Calculated properties

Formula	Symmetry	Case	Theory	Remark	Result	experimental value
indium silver telluride (In5AgTe3)	P-62m, #189	-	PET-OMAD-S (machine-learned potential)	without LO-TO splitting	highest-frequency Γ mode without LO–TO splitting 135 cm-1	-
zinc-blende AlP	F-43m, #216	under biaxial strain of -1.2% in the (110) plane	HSE06	-	calculated minimum direct energy gap 4.050 eV	unstrained AlP (F-43m): smallest direct gap = 3.62 eV
NbWS3Se	P3m1	+3% biaxial strain in the (0001) plane	rev-vdW-DF2	-	calculated VBM–CBM gap 0.00 eV	-
ordered Al0.5In0.5N	P2/m, #10	P2/m-ordered, unlike-pair fraction 67%	PET-OMAD-S (machine-learned potential)	-	mean atomic volume 10.7 A^3/atom	-
aluminum zirconium carbide (Al4ZrC4)	P-3m1, #164	uniaxial strain ∥ [1-100]: -1%	r2SCAN	-	N(E) within ~0.4 eV of E_F 0.104 states/eV per atom; strain energy 1.186 meV per atom; uniaxial stress (tension positive) -3.251 GPa	-
intermetallic LiAg2	P2/m, #10	+1.5% axial strain along [010] at fixed cross-section	SevenNet-l3i5 (machine-learned potential)	-	strain energy 0.892 meV per atom; uniaxial stress (tension positive) 1.096 GPa	-
tin silicide (SnSi2)	I-4m2, #119	under biaxial strain of +1.6% in the (110) plane	LDA	-	wavenumber of the lowest-lying optical phonon at the Brillouin zone centre (negative if imaginary) 69.36 cm-1	-
PbSnBr4	R-3m	-	LDA (VWN)	-	calculated VBM–CBM gap 1.98 eV	-
bismuth telluride (Bi2Te3)	-	isolated sheet	PBEsol	without LO-TO splitting	highest-frequency Γ mode without LO–TO splitting 151 cm-1	-
yttrium gallium nitride (YGaN2)	P4/mmm, #123	-	r2SCAN	-	mean atomic volume 12.6 A^3/atom	-
AsGa2AlN4	P-4m2, #115	at a pressure of 9 GPa	PBE	-	mean atomic volume 12.0 A^3/atom	-
ordered In0.25Ga0.75S	P3m1, #156	constrained to the InGa3Se4 lattice	r²SCAN+D3(BJ)	-	wavenumber of the lowest-lying optical phonon at the Brillouin zone centre (negative if imaginary) 13.39 cm-1	-
zinc-blende ZnSe	-	under biaxial strain of -2% in the (001) plane	PBEsol	-	mean atomic volume 22.0 A^3/atom	unstrained ZnSe (F-43m): volume = 22.55 Å³/atom (diffraction)
orthorhombic perovskite BaTiO3	-	under biaxial strain of +2% in the (001) plane	PBEsol	without LO-TO splitting	highest-frequency Γ mode without LO–TO splitting 498 cm-1	unstrained BaTiO3 (Amm2): highest zone-centre phonon = 532 cm⁻¹ (Raman scattering)
intermetallic AgCuAl2	P-3m1, #164	-	EAM (force field)	-	elastic stiffness c11 82.40 GPa; elastic stiffness c12 97.26 GPa; elastic stiffness c13 82.99 GPa; elastic stiffness c33 114.8 GPa; elastic stiffness c44 35.52 GPa	-
hafnium tungsten oxide (HfWO5)	Pmn21, #31	under biaxial strain of -1% in the (100) plane	PBE	-	mean atomic volume 14.3 A^3/atom	-